crystal  symmetry  method  volume [Å³/atom]  lab value
Na2S  Pnma  DFT-r2SCAN  21  Na2S (Fm-3m): volume = 23.39 Å³/atom (diffraction)
NiAs-type VP  P63/mmc  r²SCAN+rVV10  14  volume = 13.62 Å³/atom (diffraction)
Bi2GeS4  R-3m  r²SCAN+rVV10  24  -
Na2Ba4O5  R-3m  r²SCAN+rVV10  18  -